Computed values

When rhombohedral LaBiGa2O6 [R3] is calculated with DFT (PBE), the calculated VBM–CBM gap is 2.95 eV.
We ran DFT (PBEsol) on HfZr2N3 [P-3m1] and found that its calculated VBM–CBM gap is 0.00 eV.
When a two-dimensional crystal of Zr2S3Se (ε_biax = -0.8% in plane) is calculated with hybrid DFT (HSE06), the calculated VBM–CBM gap is 1.75 eV.
When 3C-SiC is calculated with r2SCANh, the calculated VBM–CBM gap is 2.30 eV. In experiments on SiC (F-43m), the band gap is 2.2 eV (3C, bulk).
When Pb2CdSn3Te6 [P4/mmm] (+1% uniaxial strain along [110], other dimensions held) is calculated with DFT (PBE), the calculated VBM–CBM gap is 0.00 eV.
When cubic double perovskite Sr2MnMoO6 [Fm-3m] is calculated with LAK, the calculated VBM–CBM gap is 0.00 eV.
We ran HSE06@PBE on orthorhombic AlB3As4 [Pmm2] and found that its calculated VBM–CBM gap is 1.17 eV.
We ran GW (G0W0@PBE) on trigonal CdZnSSe [P3m1] (at p = 6 GPa) and found that its calculated VBM–CBM gap is 1.73 eV. In experiments on Cd0.5Zn0.5S0.5Se0.5 (wurtzite, P63mc), the band gap is 2.43 eV (film, 300 K, optical transmission).